Calculated properties

trigonal InSc2AlN4 (P3m1) by PBE → effective mass of electrons 0.29 m₀
tetragonal Hf2PtNiGe2 (P-4m2) by SevenNet-l3i5+D3(BJ) (machine-learned potential) → elastic stiffness constant C44 51.03 GPa, Poisson's ratio (Voigt–Reuss–Hill average) 0.371, aggregate compressional wave velocity VP 4.392 km s⁻¹, S-wave velocity of the polycrystalline material 1.988 km s⁻¹, Debye temperature (elastic) 255.7 K
ScNi2 (Fd-3m), +1% biaxial strain in the (001) plane by PET-OMAD-S (machine-learned potential) → V/N 13.3 A^3/atom [lab value: unstrained ScNi2 (Fd-3m): volume = 13.72 Å³/atom (diffraction)]
HfSnS4, 2D sheet by LDA → EA 6.47 eV
trigonal ordered Ga0.5Al0.5N (P3m1), +0.5% uniaxial deformation along [1-100] by PET-OMat-S+D3(BJ) (machine-learned potential) → E(ε) − E(0) 0.269 meV/atom, tension-positive uniaxial stress 1.579 GPa
tetragonal Tl2MnGeTe4 (I-42m), ε_biax = +2.4% in the (001) plane, all other strains zero by RPBE → maximum atom-resolved spin moment 4.456 μ_B
SnReS3Se (P3m1), +2.4% uniaxial strain along [0001] by SCAN → near-Fermi-level density of states (DOS, window half-width ≈ 0.2 eV) 0.425 states/eV per atom
h-BN (P63/mmc), +1.5% shear strain between [11-20] and [1-100] by HSE06@PBE → theoretical electronic band gap 4.80 eV [lab value: unstrained BN (h-BN, P63/mmc): band gap = 6.1 eV]
orthorhombic ordered GeTe0.5Se0.5 (Pmc21), under biaxial strain of +2.4% in the (001) plane by rVV10 → a-axis lattice constant 4.233 Å, unit-cell edge length b 4.655 Å, unit cell dimension c 11.61 Å, density 5.106 g/cc, average nearest-neighbor distance 2.673 Å, minimum first-shell coordination distance d_min of Ge 2.579 Å
orthorhombic La2PtSi6 (Amm2), under biaxial strain of -0.8% in the (001) plane by PBEsol → a-axis lattice constant 4.058 Å, unit-cell edge length b 3.953 Å, unit cell dimension c 22.17 Å, density 5.988 g/cc, average nearest-neighbor distance 2.523 Å, minimum first-shell coordination distance d_min of La 3.055 Å
triclinic TaVNb2O10 (P1), under biaxial strain of -4.5% in the (010) plane by PBE → V/N 13.2 A^3/atom
monoclinic CsH2PO4 (P21/m), under biaxial strain of -0.75% in the (001) plane by PBE → effective mass of electrons 0.48 m₀
antifluorite Na2S (Fm-3m), under biaxial strain of -0.8% in the (001) plane by RPBE → E(ε) − E(0) 0.576 meV/atom, avg. in-plane stress (+ = tension) -0.460 GPa
CsCl-type MgEr by PET-OMat-S (machine-learned potential) (remark: without LO-TO splitting) → ω_max(Γ) 214 1/cm
monoclinic MgCu7O8 (Pm) by MACE-MPA-0 (machine-learned potential) → ΔEf -0.82 eV/atom
orthorhombic Ba2SrTi3O9 (Cmmm) by PW91 → theoretical electronic band gap 1.73 eV
orthorhombic PdPtSi2 (Pmn21), under biaxial strain of +3% in the (001) plane by rSCAN → near-Fermi-level density of states (DOS, window half-width ≈ 0.2 eV) 0.227 states/eV per atom
monoclinic Ag4CuInSn2 (Pm) by r2SCAN → near-Fermi-level density of states (DOS, window half-width ≈ 0.2 eV) 0.285 states/eV per atom
CuPt-ordered In0.5Ga0.5Sb, +2% uniaxial deformation along [0001] by PET-OMAD-S (machine-learned potential) → E(ε) − E(0) 3.011 meV/atom, tension-positive uniaxial stress 1.504 GPa
hexagonal LaPd5 (P6/mmm), under biaxial strain of +1.5% in the (0001) plane by PET-MAD-S 1.6 (machine-learned potential) → E(ε) − E(0) 5.596 meV/atom, avg. in-plane stress (+ = tension) 3.153 GPa
orthorhombic PbBr2 (Cmce), under biaxial strain of +2% in the (001) plane by rev-vdW-DF2 → E(ε) − E(0) 2.314 meV/atom, avg. in-plane stress (+ = tension) 0.535 GPa
Au3Ag2Sn (C2/m), +2.4% biaxial strain in the (001) plane by PBEsol (remark: doubtful) → E(ε) − E(0) 12.72 meV/atom
orthorhombic Ag3Cu2NiSn2 (Amm2), under biaxial strain of -1.5% in the (010) plane by RPBE → near-Fermi-level density of states (DOS, window half-width ≈ 0.2 eV) 0.405 states/eV per atom
trigonal ordered CaBr0.5I1.5 (P3m1) by SevenNet-l3i5+D3(BJ) (machine-learned potential) → ΔEf -2.02 eV/atom
cubic SrCd (Pm-3m) by PW91 → V/N 33.3 A^3/atom [lab value: volume = 32.07 Å³/atom (diffraction)]
cubic Sb2CuSn (Fm-3m) by MACE-MPA-0 (machine-learned potential) (remark: doubtful: the cell is unstable against strain in DFT) → elastic stiffness constant C11 46.32 GPa, elastic stiffness constant C12 63.28 GPa, elastic stiffness constant C44 -34.84 GPa
BiSb (P63mc) by PBE+D3 (remark: doubtful) → near-Fermi-level density of states (DOS, window half-width ≈ 0.2 eV) 0.236 states/eV per atom, Fermi-surface average of vF 3.259 10⁵ m/s
tetragonal Fe2Co3Ni3 (P-4m2), shear strain of +3% between the [110] and [001] directions by PBEsol → net magnetic moment μ 1.47 Bohr magnetons per atom
orthorhombic YSc3Al2N6 (Pmm2) by PET-MAD-S 1.6+D3(BJ) (machine-learned potential) → ΔEf -1.85 eV/atom
cubic TiWCo4 (F-43m) by PBEsol → V/N 11.6 A^3/atom
monoclinic ordered Hf0.5Zr0.5O2 (Pc), under biaxial strain of +0.5% in the (001) plane by PBEsol → theoretical Eg^dir 4.123 eV
HfTiMoN3 (P3m1), -3% biaxial strain in the (11-20) plane by PBEsol → a-axis lattice constant 3.020 Å, unit cell dimension c 7.290 Å, density 10.19 g/cc, average nearest-neighbor distance 2.085 Å, minimum first-shell coordination distance d_min of Hf 2.134 Å, longest Hf bond length in the first coordination shell 2.214 Å